First-principles data

Compound	Space group	Case	Method	Remark	Result	lab value
As1 Ga2 In1 Sb2	P3m1	-3.6% equibiaxial strain in (0001), other strain components zero	PBEsol	-	density of states within about 0.2 eV of the Fermi level 0.106 states/eV per atom; energy relative to the unstrained cell 30.32 meV/atom; mean in-plane stress, positive in tension -5.056 GPa	-
Al1 Mg3 Y3 Zn2	P-62m	-	AM05	doubtful: it relaxed to a cell whose proportions differ from the given one's by over 8%	density of states within about 0.2 eV of the Fermi level 0.750 states/eV per atom	-
Ca2CuS3	Immm	-	r2SCAN+SOC	-	density of states within about 0.2 eV of the Fermi level 0.110 states/eV per atom	-
Ba1 Ni1 Sn2	R-3m	in the unit cell of BaPdSn2	GAM	-	density of states within about 0.2 eV of the Fermi level 0.424 states/eV per atom; mean Fermi velocity 4.841 10⁵ m/s	-
Mg5Cu3	Cmmm	on the lattice of Mg5Au3	r2SCAN	-	density of states within about 0.2 eV of the Fermi level 0.295 states/eV per atom	-
Nb1 Pt1	P2/m	-	LDA	-	density of states within about 0.2 eV of the Fermi level 0.561 states/eV per atom	-
Nb2 Ru1 Ta1	F-43m	in the unit cell of TaV2Ru	r2SCAN+rVV10	-	density of states within about 0.2 eV of the Fermi level 0.489 states/eV per atom; mean Fermi velocity 5.895 10⁵ m/s; Drude plasma energy (mean over directions) 6.565 eV; resistivity times mean free path, ρλ (mean over directions) 8.658 10⁻¹⁶ Ω m²	-
Pt1 S3 Te1 Zr1	P3m1	in the unit cell of ZrHfS3Te	LDA	-	density of states within about 0.2 eV of the Fermi level 0.206 states/eV per atom	-
Ag5 La1	F-43m	-	r2SCAN	-	density of states within about 0.2 eV of the Fermi level 0.537 states/eV per atom	-
Ag1 Cu2 Sb1 Te4	I-42m	-	optB86b-vdW	-	density of states within about 0.2 eV of the Fermi level 0.239 states/eV per atom	-
Mo1 Se3 Te1 Zr1	P3m1	1 GPa	rVV10	-	density of states within about 0.2 eV of the Fermi level 0.470 states/eV per atom	-
Pd2 Pt1 Ti1	P4/mmm	-	SCAN	-	density of states within about 0.2 eV of the Fermi level 0.272 states/eV per atom; mean Fermi velocity 3.029 10⁵ m/s	-
Rh3Al	P63/mmc	on the lattice of Rh3In	r2SCAN	-	density of states within about 0.2 eV of the Fermi level 0.797 states/eV per atom	-
N4 Ta2 Ti1 V1	P4mm	-	PBEsol	-	density of states within about 0.2 eV of the Fermi level 0.563 states/eV per atom; shear modulus (Hill average) 146.9 GPa; Young's modulus (Hill average) 382.6 GPa; elastic constant C11 538.0 GPa; elastic constant C12 265.6 GPa; elastic constant C13 217.1 GPa	-
Al4 Co1 Pt3	R3	-	LDA (VWN)	-	density of states within about 0.2 eV of the Fermi level 0.600 states/eV per atom	-
ordered ScNiGe0.5Si0.5	P-6m2	-	HSE06	doubtful	density of states within about 0.2 eV of the Fermi level 0.416 states/eV per atom	-
plutonium trichloride	P63/m	biaxially strained by +4.5% in the (0001) plane	SOGGA	doubtful	density of states within about 0.2 eV of the Fermi level 2.444 states/eV per atom; spin polarisation near the Fermi level 100 %	-
BaSrPt2Ge6	Amm2	-1.5% uniaxial strain along [001]	PBEsol	-	density of states within about 0.2 eV of the Fermi level 0.321 states/eV per atom; energy relative to the unstrained cell 1.514 meV/atom; uniaxial stress, positive in tension -1.600 GPa	-
sodium	Im-3m	biaxially strained by -2.25% in the (111) plane	PBEsol	-	density of states within about 0.2 eV of the Fermi level 0.452 states/eV per atom; mean Fermi velocity 10.75 10⁵ m/s; Drude plasma energy (mean over directions) 6.109 eV; Drude plasma energy (in the basal plane) 6.114 eV; Drude plasma energy (along c) 6.100 eV; resistivity times mean free path, ρλ (mean over directions) 13.70 10⁻¹⁶ Ω m²	unstrained Na (Im-3m): plasma energy 5.7 eV (by fitting optical data), plasma energy 5.7 eV (Drude fit to optical data); unstrained Na (bcc, Im-3m): plasma energy 5.71 eV (optical)
Ga1 Ni2 Ta1	P4/mmm	in the unit cell of VNi2Ga	PBEsol	-	density of states within about 0.2 eV of the Fermi level 0.630 states/eV per atom; mean Fermi velocity 4.665 10⁵ m/s; Drude plasma energy (mean over directions) 6.583 eV; Drude plasma energy (in the basal plane) 6.880 eV; Drude plasma energy (along c) 5.946 eV; resistivity times mean free path, ρλ (mean over directions) 6.671 10⁻¹⁶ Ω m²	-
Au4AgSn3	Pmm2	+2% uniaxial strain along [001], other dimensions held	optB88-vdW	doubtful: it relaxed to a cell whose proportions differ from the given one's by over 8%	density of states within about 0.2 eV of the Fermi level 0.388 states/eV per atom; energy relative to the unstrained cell 2.074 meV/atom; uniaxial stress, positive in tension 1.268 GPa	-
Se6 Ta1 Ti1 Zr1	P3m1	-	HSE06	-	density of states within about 0.2 eV of the Fermi level 0.290 states/eV per atom	-
Ti2HfNbC4	P4mm	on the lattice of Ti2TaNbC4	HISS	-	density of states within about 0.2 eV of the Fermi level 0.152 states/eV per atom	-
Ag1 F6 Te1	Fm-3m	+2.4% equibiaxial strain in (111), other strain components zero	HISS	-	density of states within about 0.2 eV of the Fermi level 0.276 states/eV per atom; energy relative to the unstrained cell 3.565 meV/atom; mean in-plane stress, positive in tension 1.051 GPa	-